DFT results

Task: estimate the DFT (r2SCAN) result for honeycomb sodium iridate (remark: only rough, in a semimetal).
Answer: median-to-maximum ratio of the plasma frequencies along the three principal axes 0.94

Task: estimate the r2SCAN+rVV10 result for AgNa2Sb (Cmcm).
Answer: lowest zone-center optical phonon frequency 50 cm-1 and highest phonon frequency at Γ with the non-analytical term correction 218 cm-1

Q: What does DFT (r2SCAN) give for As2NdNi (P4/nmm)?
A: The mass per unit volume is 7.50 g/cm³, the formation energy ΔEcp relative to the most competing phases is 62 meV atom⁻¹ and the DOS(EF) is 0.80 per eV per atom.

Q: What does DFT (r2SCAN) give for dolomite (calcium magnesium dicarbonate)?
A: The atomic volume is 10.7 Å3/atom.
Measurements on it find a volume of 10.65 Å³/atom (diffraction).

Task: estimate the HSE06+D3 result for hawleyite (cadmium monosulfide).
Answer: net magnetization 0.00 μB per atom

Task: estimate the PBEsol, harmonic result for K2O3PbSn (R3m).
Answer: minimum PBEsol ω_opt at Γ (< 0 if imaginary) -103 cm-1, PBEsol maximum zone-center phonon frequency without the nonanalytic term 672 cm-1, lowest cell-doubling zone-boundary phonon frequency from PBEsol (imaginary frequencies given as negative) -104 cm-1, PBEsol minimum phonon frequency ω_min (negative if imaginary, otherwise set to 0) -104 cm-1 and upper edge of the PBEsol phonon spectrum 704 cm-1

Q: What does DFT-PBE give for CuTaZn (Imma)?
A: The largest atomic magnetic moment is 0.22 Bohr magnetons, the spontaneous magnetization is 0.10 T, the absolute value of the spin polarization at EF is 52 % and the energy by which FM order is favored over the best competing order is 4 meV per magnetic atom.

Q: What does hybrid DFT (HSE06) give for rhombohedral LaOF (R-3m)?
A: The calculated electronic band gap is 6.02 eV.